ErReB4 (space group Pbam), partner: Cu(001) by r2SCAN+rVV10 => work of adhesion to Cu(001) (r2SCAN+rVV10) 3.35 J/m2, r2SCAN+rVV10 wetting ratio with Cu(001) 0.82, γ_int with Cu(001) (r²SCAN+rVV10) 1.77 J/m2
platinum (111)–tin diselenide monolayer interface by r2SCAN+rVV10 => ideal work of separation (unrelaxed) 1.85 J/m2, interlayer spacing at the contact 2.16 angstrom, WF of the contact 5.82 eV, VL shift on addition of the two-dimensional layer -0.750 eV
P63/mmc magnesium (0001)/P4/mmm platinum manganese (110) junction, fit 2 by r2SCAN+rVV10 => work of interfacial separation 2.98 J/m2, shortest nearest-neighbour distance across the interface 2.63 angstrom, contact potential difference Φ(Mg) − Φ(MnPt) -0.726 eV
P63mc GaN(11-20) on Pbcn BiVO4(010) by r2SCAN+rVV10 with HSE06 band edges => valence band discontinuity ΔEv (positive if higher in GaN) 1.04 eV, conduction band discontinuity ΔEc (positive if higher in GaN) 0.694 eV
MgAl2O4 spinel (space group Fd-3m) by r2SCAN => atomic volume 9.4 A^3/atom [experiment: volume 9.45 Å³/atom (diffraction)]
P63/mmc potassium antimonide (0001) on top of Fm-3m rubidium hydride (100) by r2SCAN+rVV10 with HSE06 band edges => valence band discontinuity ΔEv (positive if higher in K3Sb) 2.10 eV, conduction band discontinuity ΔEc (positive if higher in K3Sb) -0.938 eV
Fm-3m actinium (100)/F-43m aluminum antimonide (100) junction by r2SCAN+rVV10 => shortest nearest-neighbour distance across the interface 3.19 angstrom, interfacial dipole shift -1.25 eV
PbHg4Zn4Sn3O16 (space group P2) by HSE06 => theoretical minimum direct band gap 1.53 eV, theoretical band gap in the presence of spin-orbit coupling 1.47 eV
Lu2AgGa3 (space group P3m1) by r2SCAN+rVV10 => work of adhesion to Cu(111) (r2SCAN+rVV10) 2.62 J/m2, r2SCAN+rVV10 wetting ratio with Cu(111) 0.70
Zr2Te (space group P63/mmc) by r2SCAN => shear modulus G 55 GPa, E 139 GPa
Na3CuTa4O12 (space group P42/nmc) by r2SCAN => net magnetic moment μ 0.00 μ_B/atom
I4/mcm Ta2Ni(110) on P42/mnm SnO2(101) by r2SCAN+rVV10 => shortest nearest-neighbour distance across the interface 1.92 angstrom, interfacial dipole shift -1.49 eV